DFT results

[WC] NbWReS6, 2D sheet: EA = 4.38 eV
[LAK] BaFe2ZrO6 in P4/mmm, no. 123: density of electronic states g(E) within roughly 0.2 eV on either side of the Fermi level = 0.315 states/eV per atom, near-E_F spin polarization = -37.53 %, maximum local spin moment = 3.999 μB
[DFT (PBEsol)] Ga4Al3PAs6 in R3m, no. 160, at 1.5 GPa: lattice parameter a = 3.962 Å, c-axis length = 67.90 Å, volumetric mass density = 4.536 g/cm³, average nearest-neighbor distance = 2.417 Å, shortest P nearest-neighbour distance = 2.355 Å, longest P bond length in the first coordination shell = 2.399 Å
[rSCAN] Ca3TiCAs2 in P-6m2, no. 187: density of electronic states g(E) within roughly 0.2 eV on either side of the Fermi level = 0.501 states/eV per atom, near-E_F spin polarization = 7.09 %, maximum local spin moment = 0.757 μB
[DFT (PBE)] Sr2RuNbO6 in P4/mmm, no. 123: density of electronic states g(E) within roughly 0.2 eV on either side of the Fermi level = 0.246 states/eV per atom, near-E_F spin polarization = -44.57 %, maximum local spin moment = 0.881 μB
[SevenNet-l3i5+D3(BJ) (machine-learned potential)] HfSn2SiO8 in Cmm2, -0.75% uniaxial strain along [010]: cell volume per atom = 11.2 Å³ per atom
[PBE+SOC] In2Al3As5 in R3m, no. 160: hole effective mass (harmonic mean over directions) = 0.147 m_0
[DFT (PBEsol)] MgGeN2 in P3m1, no. 156, +1% biaxial strain in the (0001) plane: cell volume per atom = 12.2 Å³ per atom
[DFT (PBEsol)] Nb4CN3 in R-3m, no. 166, +1.5% shear strain between [0001] and [1-100]: density of electronic states g(E) within roughly 0.2 eV on either side of the Fermi level = 0.418 states/eV per atom, E_strain = 1.557 meV atom⁻¹, τ = 3.077 GPa
[DFT (r2SCAN)] Ta5V2C6Si in R3m, no. 160, +3% biaxial strain in the (0001) plane, other dimensions held: density of electronic states g(E) within roughly 0.4 eV on either side of the Fermi level = 0.460 states/eV per atom, ⟨σ_∥⟩ (tension positive) = 17.30 GPa
[r2SCAN+D3(BJ)] wurtzite CdS: E_f = -0.85 eV/atom [experimental value: formation enthalpy -161.9 kJ/mol (single crystal, 298 K)]
[DFT (PBE)] AsTeCl, sheet: E_f = -0.26 eV/atom
[DFT (PBEsol)] fluorite-type CoSi2 in Fm-3m, no. 225: cell volume per atom = 12.5 Å³ per atom [experimental value: volume 12.87 Å³/atom (diffraction)]
[PBE+U] NaBiTi2O6 in P4mm (remark: doubtful: it includes the strain energy of another functional's geometry): total energy with respect to the P4/mmm structure = -1.00 meV atom⁻¹
[DFT (PBEsol)] CrOBr, 2D sheet, +3% biaxial strain in its plane: magnetization M = 1.00 μ_B/atom
[rev-vdW-DF2] W2Zr2SeTe7 in Pm, no. 6: density of electronic states g(E) within roughly 0.4 eV on either side of the Fermi level = 0.635 states/eV per atom
[rSCAN] Tl3BiCl6 in Fm-3m, no. 225: hole effective mass (harmonic mean over directions) = 0.193 m_0
[DFT (r2SCAN)] CO2 in P6222, no. 180, at 9 GPa: calculated E_g = 7.38 eV
[DFT (PBEsol)] In2BSbAs2 in Imm2, no. 44: cell volume per atom = 24.3 Å³ per atom
[PET-OMat-S (machine-learned potential)] InAlAs2 in P4/mmm: E_f = -0.05 eV/atom
[PET-OMat-S (machine-learned potential)] Ti2Ta3Nb3C4 in P3m1: cell volume per atom = 13.9 Å³ per atom
[optB88-vdW] Sr2RuSnO6 in I4/m, no. 87: magnetization M = 0.20 μ_B/atom
[AM05] In2TiMoO6 in P4/mmm, no. 123: cell volume per atom = 12.1 Å³ per atom
[rVV10] Zr3S4Se2 in P-3m1, no. 164: cell volume per atom = 24.0 Å³ per atom
[revPBE+D3(BJ)] Li2ClBr in P3m1, no. 156, -1% biaxial strain in the (0001) plane: static k value = 4.5
[DFT (PBEsol)] Fe3C2Ge in P63/mmc, no. 194, on the lattice of Ti3C2Ge: magnetization M = 0.47 μ_B/atom
[DFT (PBEsol)] MnCoPd3Ni3 in P-4m2, no. 115, -0.5% biaxial strain in the (001) plane: strain component in the direction normal to (001) = 0.565 %
[DFT (PBE)] HfZrO3Te, 2D sheet (remark: doubtful): IP = 5.12 eV
[DFT (r2SCAN)] CoSe in P63/mmc, +1.5% uniaxial strain along [0001] (remark: doubtful): Fermi velocity averaged over the Fermi surface = 2.989 10⁵ m/s
[r2SCAN+rVV10] Al2AsSb in R3m, no. 160, +2% biaxial strain in the (11-20) plane, other dimensions held: calculated E_g = 0.65 eV
[DFT (PBEsol)] Ga2AlP3 in I-4m2, no. 119: calculated E_g = 1.47 eV
[PET-OMat-S (machine-learned potential)] Nb2WCrN4 in Amm2, no. 38, -2% biaxial strain in the (001) plane: cell volume per atom = 10.0 Å³ per atom